{"formula": "Ti2TaC2N", "sg": "P63/mmc", "case": "(10-12) surface", "xc": "DFT-r2SCAN", "work function [eV]": 3.45}
{"formula": "CuBaSi", "sg": "No. 194", "case": "(10-12)-oriented surface", "xc": "DFT-r2SCAN", "work function [eV]": 2.92}
{"formula": "Fe3Mn2", "sg": "No. 15", "case": "(20-1)-oriented surface", "xc": "DFT-r2SCAN", "work function [eV]": 4.48}
{"formula": "Ti2Ni4Pd5Al", "sg": "P4/mmm", "case": "(113) surface, no spin", "xc": "DFT-r2SCAN", "work function [eV]": 4.86}
{"formula": "ZrZnGa2", "sg": "P4/mmm", "case": "(211) surface", "xc": "DFT-r2SCAN", "work function [eV]": 4.01}
{"formula": "Ga2Ti3B4", "sg": "No. 187", "case": "(0001)-oriented surface", "xc": "DFT-r2SCAN", "work function [eV]": 4.39}
{"formula": "W2NbB", "sg": "No. 63", "case": "(151)-oriented surface", "xc": "DFT-PBEsol", "work function [eV]": 4.07}
{"formula": "Y2ON", "sg": "No. 166", "case": "(10-17)-oriented surface", "xc": "DFT-r2SCAN", "work function [eV]": 2.20}
{"formula": "Mo5Ga", "sg": "P-3m1", "case": "(12-32) surface", "xc": "DFT-r2SCAN", "work function [eV]": 4.18}
{"formula": "AcAu2", "sg": "P6/mmm", "case": "(10-12) surface", "xc": "r²SCAN+rVV10", "work function [eV]": 3.26}
{"formula": "PdMgTeO6", "sg": "No. 102", "case": "(110)-oriented surface", "xc": "DFT-r2SCAN", "work function [eV]": 7.37}
{"formula": "Pd4Mn", "sg": "No. 87", "case": "(001)-oriented surface", "xc": "DFT-r2SCAN", "work function [eV]": 4.74}
{"formula": "RhPdP", "sg": "Pnma", "case": "(101) surface", "xc": "DFT-r2SCAN", "work function [eV]": 4.77}
{"formula": "Pt", "case": "(110)-oriented surface", "xc": "DFT-r2SCAN", "work function [eV]": 5.47, "experiment": "work function = 5.4 eV ((110) face)"}
{"formula": "ZrGeSi", "sg": "No. 63", "case": "(021)-oriented surface", "xc": "DFT-PBEsol", "work function [eV]": 4.67}
{"formula": "Pt5Pd2Ni2", "sg": "No. 139", "case": "(105)-oriented surface", "xc": "DFT-r2SCAN", "work function [eV]": 5.11}